Calculated properties

Calculations on a (100) slab of barium strontium antimonide Ba$_2$Sr$_3$Sb$_4$ [P2$_1$/c] (top layer Sb, then Ba, from the bulk band edges) with HSE06 yield an E$_{vac}$ − E$_{VBM}$ of 4.6 eV.
Calculations on a (01$\bar{1}$) slab of Ba$_3$Te$_4$O$_{11}$ [P$\bar{1}$] (top layer O, then O, a half-occupied layer of O, Te and Te, from the bulk band edges) with r2SCAN yield an E$_{vac}$ − E$_{VBM}$ of 6.0 eV.
Calculations on a (01$\bar{1}$1) slab of BaCa$_2$MgSi$_2$O$_8$ [P$\bar{3}$] (top layer a half-occupied layer of BaCa$_2$, then O, from the bulk band edges) with HSE06 yield an E$_{vac}$ − E$_{VBM}$ of 5.1 eV.
With r2SCAN, we obtain for a (11$\bar{1}$) slab of Cu$_2$GaAlSe$_2$S$_2$ [C2] (top layer S, then Al, from the bulk band edges) an E$_{vac}$ − E$_{VBM}$ of 5.7 eV.
Calculations on a (102) slab of Ag$_2$InBSe$_4$ [I$\bar{4}$] (top layer Se, then Ag$_2$InBSe$_2$, from the bulk band edges) with r2SCAN yield an E$_{vac}$ − E$_{VBM}$ of 5.6 eV.
Calculations on the (001) surface of LiBa2Cu3O6 [Fmmm] (ending in half a plane of Ba over 2 O, from the bulk band edges) with r2SCAN yield an E$_{vac}$ − E$_{VBM}$ of 2.3 eV.
Calculations on a (0001) slab of zinc tantalum oxide Zn$_4$Ta$_2$O$_9$ [P$\bar{3}$c1] (top layer Zn, then 3 O, from the bulk band edges) with HSE06 yield an E$_{vac}$ − E$_{VBM}$ of 7.0 eV.
With HSE06, we obtain for a (011) slab of Sc$_2$SeS$_2$ [Immm] (top layer S, then Sc, from the bulk band edges) an E$_{vac}$ − E$_{VBM}$ of 6.5 eV.
Calculations on a (01$\bar{1}$1) slab of apatite-type Sr$_{10}$(PO$_4$)$_6$S (top layer O, then Sr and O, from the bulk band edges) with HSE06 yield an E$_{vac}$ − E$_{VBM}$ of 5.1 eV.
With HSE06, we obtain for a (100) slab of orthorhombic germanium monoselenide (top layer Ge, then Se, from the bulk band edges) an E$_{vac}$ − E$_{VBM}$ of 5.0 eV. As measured, it has an ionisation energy of 5.12 eV (orthorhombic layered, (100) face, UPS).
With HSE06, we obtain for the (211) surface of Ag3Sn2Ge3P6 [I-43m] (ending in Ge2P2 over 2 Ag, from the bulk band edges) an E$_{vac}$ − E$_{VBM}$ of 4.9 eV.
With r2SCAN, we obtain for a (110) slab of CdZnGe$_2$P$_4$ [I$\bar{4}$] (top layer CdGeP$_2$, then P, from the bulk band edges) an E$_{vac}$ − E$_{VBM}$ of 5.3 eV.
Calculations on a (01$\bar{1}$2) slab of magnesium iridium fluoride MgIrF$_6$ [R$\bar{3}$] (top layer a half-occupied layer of F, then 2 F and MgIr, from the bulk band edges) with HSE06 yield an E$_{vac}$ − E$_{VBM}$ of 9.4 eV.
With HSE06, we obtain for a (130) slab of BaLaAuTe$_2$S [Cmcm] (top layer Au, then S, from the bulk band edges) an E$_{vac}$ − E$_{VBM}$ of 4.5 eV.
Calculations on a (230) slab of Li$_3$TaO$_4$ (lithium orthotantalate) [Pmn2$_1$] (top layer LiO (out of Li$_3$TaO$_4$), then Li$_2$TaO$_3$ (out of Li$_3$TaO$_4$) and Li$_3$TaO$_4$, from the bulk band edges) with r2SCAN yield an E$_{vac}$ − E$_{VBM}$ of 6.8 eV.
With r2SCAN+rVV10, we obtain for a (10$\bar{1}$) slab of Sb$_3$AsTe$_6$ [P2$_1$/m] (top layer Te, then Sb, Te and Sb, from the bulk band edges) an E$_{vac}$ − E$_{VBM}$ of 4.6 eV.
Calculations on a (10$\bar{1}$) slab of yttrium iridium oxide YIrO$_4$ [P2$_1$/c] (top layer a half-occupied layer of O, then a half-occupied layer of O and O, from the bulk band edges) with HSE06 yield an E$_{vac}$ − E$_{VBM}$ of 6.2 eV.
Calculations on a (100) slab of silver bismuth fluoride AgBi$_2$F$_{12}$ [P$\bar{1}$] (top layer F, then 2 F, from the bulk band edges) with r2SCAN+rVV10 yield an E$_{vac}$ − E$_{VBM}$ of 9.8 eV.
Calculations on the (110) surface of C4H8Cl2NpO3 [C2/c] (ending in H (out of HC) over H, C, half a plane of H, half a plane of C, half a plane of H, C, O, C (out of HC) and O, from the bulk band edges) with HSE06 yield an E$_{vac}$ − E$_{VBM}$ of 7.0 eV.
Calculations on a (10$\bar{1}$1) slab of strontium zinc nickel fluoride SrZnNiF$_6$ [P$\bar{3}$1c] (top layer F, then F and Ni, from the bulk band edges) with HSE06 yield an E$_{vac}$ − E$_{VBM}$ of 8.2 eV.
Calculations on the (100) surface of SrTi2O5 [Cmcm] (ending in SrTi2O5 over SrTi2O5, from the bulk band edges) with HSE06 yield an E$_{vac}$ − E$_{VBM}$ of 6.4 eV.
Calculations on a (110) slab of černýite (CCdTS) (top layer CdSnS$_2$, then Cu$_2$S$_2$, from the bulk band edges) with r2SCAN yield an E$_{vac}$ − E$_{VBM}$ of 5.2 eV.
Calculations on Cs1 Dy1 Se3 Zn1(010) surface [Cmcm, #63] (Cs-terminated, with 2 Se beneath, from the bulk band edges) with r2SCAN+rVV10 (remark: 4f levels left out) yield an E$_{vac}$ − E$_{VBM}$ of 3.4 eV.
Calculations on a (110) slab of silver cadmium aluminum selenide AgCd$_2$AlSe$_4$ [I$\bar{4}$2m] (top layer AgAlSe$_2$, then Se, from the bulk band edges) with r2SCAN+rVV10 yield an E$_{vac}$ − E$_{VBM}$ of 5.9 eV.